{"formula": "orthorhombic Ta2NbN3", "sg": "Amm2", "xc": "HSE06 hybrid DFT", "cell volume per atom [Å3/atom]": 10.7}
{"formula": "orthorhombic ZrPtGa2", "sg": "Cmcm", "xc": "HISS", "cell volume per atom [Å3/atom]": 16.6}
{"formula": "monoclinic CaRuO4F", "sg": "C2/m", "xc": "SevenNet-l3i5 (machine-learned potential)", "cell volume per atom [Å3/atom]": 18.7}
{"formula": "monoclinic niobium diarsenide (NbAs2)", "sg": "C2/m", "case": "+0.5% biaxial strain in the (001) plane", "xc": "optB86b-vdW", "cell volume per atom [Å3/atom]": 18.3, "observed": "unstrained NbAs2 (C2/m): volume = 18.01 Å³/atom (295 K, diffraction)"}
{"formula": "hexagonal BaNiS3", "sg": "P63/mmc", "xc": "PET-OMAD-S (machine-learned potential)", "cell volume per atom [Å3/atom]": 20.3}
{"formula": "tetragonal ScZr2Al", "sg": "P4/mmm", "xc": "DFT-LDA", "cell volume per atom [Å3/atom]": 20.1}
{"formula": "Cu2HgBrCl2I", "sg": "P1", "case": "+1.6% biaxial strain in the (001) plane", "xc": "GFN1-xTB (tight binding)", "cell volume per atom [Å3/atom]": 28.7}
{"formula": "hexagonal Sc4SnB2Se", "sg": "P-6m2", "xc": "DFT-LDA", "cell volume per atom [Å3/atom]": 17.6}
{"formula": "trigonal beryllium sulfide (BeS)", "sg": "P-3m1", "xc": "rev-vdW-DF2", "cell volume per atom [Å3/atom]": 15.7}
{"formula": "trigonal Na2ThAs2", "sg": "P-3m1", "case": "-1.2% biaxial strain in the (11-20) plane", "xc": "DFT (PBEsol)", "cell volume per atom [Å3/atom]": 25.4}
{"formula": "trigonal In2ZrCl6", "sg": "P-3m1", "xc": "DFT (PBEsol)", "cell volume per atom [Å3/atom]": 27.7}
{"formula": "Na2NiO2", "sg": "P-3m1", "xc": "vdW-DF", "cell volume per atom [Å3/atom]": 14.8, "observed": "Na2NiO2 (Cmc21): volume = 11.84 Å³/atom (diffraction)"}
{"formula": "monoclinic tungsten monoboride (WB)", "sg": "P21/m", "xc": "MS0", "cell volume per atom [Å3/atom]": 10.2, "observed": "WB (I41/amd): volume = 10.27 Å³/atom (diffraction)"}
{"formula": "In3GaTeS3", "sg": "Pm", "case": "+1.5% biaxial strain in the (001) plane", "xc": "PET-MAD-S 1.6 (machine-learned potential)", "cell volume per atom [Å3/atom]": 26.6}
{"formula": "trigonal platinum monogermanide (PtGe)", "sg": "P3m1", "xc": "BLYP", "cell volume per atom [Å3/atom]": 21.0, "observed": "PtGe (Pnma): volume = 16.08 Å³/atom (diffraction)"}
{"formula": "hexagonal Gd2O2S", "sg": "P-3m1", "xc": "MACE-MPA-0 (machine-learned potential)", "cell volume per atom [Å3/atom]": 17.3, "observed": "volume = 17.12 Å³/atom (diffraction)"}
{"formula": "orthorhombic HfTaW", "sg": "Imma", "xc": "r2SCAN+SOC", "cell volume per atom [Å3/atom]": 18.9}
{"formula": "tetragonal Ca8AgAu3", "sg": "P422", "xc": "N12", "cell volume per atom [Å3/atom]": 29.4}
{"formula": "monoclinic PdPt3Te4", "sg": "C2/m", "xc": "r2SCAN meta-GGA", "cell volume per atom [Å3/atom]": 21.9}
{"formula": "tetragonal BeSiBi2", "sg": "I-42d", "xc": "DFT (PBEsol)", "cell volume per atom [Å3/atom]": 26.8}
{"formula": "Sc2MgZn", "sg": "P4/mmm", "xc": "PET-MAD-S 1.6 (machine-learned potential)", "cell volume per atom [Å3/atom]": 20.8}
{"formula": "beta-PbO2", "sg": "P42/mnm", "case": "-1.2% biaxial strain in the (100) plane", "xc": "r2SCAN meta-GGA", "cell volume per atom [Å3/atom]": 14.0, "observed": "unstrained PbO2 (P42/mnm): volume = 13.88 Å³/atom (diffraction)"}
{"formula": "K2NiF4-type rubidium tetrafluoromanganate(II)", "xc": "AM05", "remark": "not the ground state", "cell volume per atom [Å3/atom]": 17.9}
{"formula": "rhombohedral Cs4BeAs2", "sg": "R-3m", "xc": "BEEF-vdW", "cell volume per atom [Å3/atom]": 46.0}
{"formula": "tetragonal MgPd5As", "sg": "P4/mmm", "xc": "HSE06 hybrid DFT", "cell volume per atom [Å3/atom]": 15.7}
{"formula": "rhombohedral PtAu", "sg": "R-3m", "xc": "MS2", "cell volume per atom [Å3/atom]": 15.8}
{"formula": "trigonal ordered In0.5Ga0.5N", "sg": "P3m1", "case": "-3% uniaxial strain along [0001]", "xc": "GFN1-xTB (tight binding)", "cell volume per atom [Å3/atom]": 14.8}
{"formula": "trigonal KHf2N3", "sg": "P-3m1", "xc": "DFT (PBEsol)", "cell volume per atom [Å3/atom]": 13.7}
{"formula": "tetragonal Rb2SrMgBi2", "sg": "P-4m2", "xc": "r2SCAN meta-GGA", "cell volume per atom [Å3/atom]": 41.7}
{"formula": "Heusler TaRu2Al", "sg": "Fm-3m", "xc": "r2SCAN meta-GGA", "cell volume per atom [Å3/atom]": 14.5}
{"formula": "hexagonal Nb2MoAlC2", "sg": "P63mc", "xc": "PET-OMAD-S (machine-learned potential)", "cell volume per atom [Å3/atom]": 12.8}
{"formula": "orthorhombic ZrMo2C", "sg": "Cmmm", "xc": "r2SCAN meta-GGA", "cell volume per atom [Å3/atom]": 15.0}